DFT results

[GGA-PBE] MgZn2O3 (space group P6_3mc, hexagonal): calculated band gap = 1.32 eV [experiment: MgZn2O3 (alloy, P63mc): band gap 3.99 eV (film, optical transmission)]